HSE06+D3 gives FrAlHBr3 [P21/c] an energy of formation of -1.27 eV per atom.

PBE predicts that Al1 I1 Se1 [Pmn2$_1$] has a density of 3.54 g/cm³, an energy above competing phases of 0 meV/atom and a cohesive energy of 3.23 eV/atom. As measured, Al1 I1 Se1 (monoclinic, P21/m) has a density of 3.3 g/cm³.

r²SCAN gives RbCoO2 [I-42d] a largest atomic moment of 2.54 μB, a magnetisation of 0.00 T and a lead of parallel spins over the best other order of -287 meV per magnetic atom.

PBEsol gives K2 Pb2 S3 [P2$_1$/m] a net moment of 0.00 μB per atom.

r2SCAN+rVV10 predicts that cadmium cyanamide [P6$_3$/mmc] has a density of 4.85 g/cm³ and a cohesive energy of 4.70 eV/atom.

r2SCAN, static, by perturbation theory predicts that chalcopyrite CuAlS2 [I-42d] has a powder's static d of 4.61 pm/V and a largest static d for like polarisations of 6.29 pm/V.

PBE gives huntite-type holmium aluminum borate (remark: 4f moments left out) a net moment of 0.00 μB per atom.

HSE06 gives SrZn2As2 [P-3m1] a theoretical least direct gap of 1.15 eV.

r2SCAN+rVV10 gives Mg3 S2 Te1 [Cc] a density of 2.86 g/cm³ and a cohesive energy of 3.76 eV/atom.

r2SCAN+U predicts that vanadium oxydibromide [Imm2] has a density of 4.19 g/cm³ and an energy above competing phases of -30 meV/atom.

DD-RSH-CAM with spin-orbit coupling gives Br6 Cs1 Hg2 Li1 [C2/m] a theoretical band gap of 4.03 eV.

r2SCAN+rVV10 gives Al1 Br1 S1 [P3m1] a theoretical excess of a free layer's least direct gap over its band gap of 0.29 eV, a depth of a free layer's highest filled level below the vacuum's of 6.28 eV, a step in the vacuum level across a free layer of 0.95 eV, a theoretical excess of a free layer's band gap over the crystal's of -0.07 eV and a net moment of a free layer of 0 μB per nm².

r²SCAN predicts that B2 O6 Ti1 Zn1 [C2/c] has a density of 4.35 g/cm³, an energy above competing phases of 90 meV/atom and a cohesive energy of 6.11 eV/atom.

PBE gives Mg2 Os3 Pt1 Ta2 [P4$_2$/mcm] a net moment of 0.00 μB per atom.

PBE predicts that Ca3 La2 O12 W2 [R$\bar{3}$] has a net moment of 0.00 μB per atom.

r²SCAN gives As2 Ba3 Hg2 Mn2 [I4/mmm] a density of 6.83 g/cm³, an energy above competing phases of 50 meV/atom, a cohesive energy of 2.94 eV/atom and a states at Fermi level of 0.51 per eV per atom.

r²SCAN gives B16 Hf6 Ti7 [Immm] a density of 8.27 g/cm³, an energy above competing phases of 46 meV/atom, a cohesive energy of 6.75 eV/atom and a states at Fermi level of 0.41 per eV per atom.

r2SCAN+rVV10 gives Mg$_5$(OH)$_{10}$·18H$_2$O [P1] a density of 1.92 g/cm³, an energy above competing phases of 26 meV/atom and a cohesive energy of 3.79 eV/atom.

r2SCAN+U predicts that Cr1 O6 Pa1 Tc1 [P312] has a volume of 12.0 Å³ per atom.

HSE06 predicts that F5 Rb1 Sb1 Tl1 [Cm] has a theoretical band gap of 4.93 eV.

vdW-DF-cx gives I1 La1 Ru1 [P$\bar{3}$m1] a net moment of 0.00 μB per atom.

r2SCAN+rVV10 predicts that rhodium(III) iodide [C2/m] has a theoretical band gap of 1.15 eV. Experimentally, it has an optical gap of 1.2 eV (powder).

r2SCAN+U gives Co1 I12 Sc7 [R$\bar{3}$] a net moment of 0.00 μB per atom.

r2SCAN+U gives Co1 Mn1 O6 Se2 [P2$_1$/c] a density of 5.13 g/cm³ and an energy above competing phases of 12 meV/atom.